First-principles data

Task: estimate the HSE06 result for hexagonal W7Hg3P2S12 (#174).
Answer: volume per atom 33.9 Å3/atom

Task: estimate the PBE result for rhombohedral Ga2LiSbO6 (#146).
Answer: volume per atom 10.5 Å3/atom

Task: estimate the r2SCAN+rVV10 result for cubic GaKRb2F6.
Answer: volume per atom 16.6 Å3/atom

Q: What does r2SCAN+rVV10 give for Hf2GaSb3 (P-4m2)?
A: The volume per atom is 21.9 Å3/atom.

Task: estimate the r2SCAN+rVV10 result for Li5Zn4Si4 (R3m).
Answer: volume per atom 15.1 Å3/atom

Q: What does r2SCAN+rVV10 give for monoclinic TlZnMoO5H (#4)?
A: The volume per atom is 14.5 Å3/atom.

Q: What does PBEsol give for CaMgPb2 (Fm-3m)?
A: The volume per atom is 27.0 Å3/atom.

Q: What does r2SCAN give for orthorhombic Li5O4H3 (#40)?
A: The volume per atom is 7.8 Å3/atom.

Q: What does PBEsol give for Pb2MoO5 (C2/m)?
A: The volume per atom is 17.3 Å3/atom.
Measurements on it find a volume of 16.98 Å³/atom (diffraction).

Q: What does r2SCAN+rVV10 give for PbTi2C MAX phase?
A: The volume per atom is 15.4 Å3/atom.

Q: What does r2SCAN+rVV10 give for orthorhombic Au7Rb3 (#65)?
A: The volume per atom is 26.9 Å3/atom.
Experimentally, it has a volume of 26.89 Å³/atom (diffraction).

Q: What does r2SCAN+rVV10 give for orthorhombic CsHBr2 (#62)?
A: The volume per atom is 30.8 Å3/atom.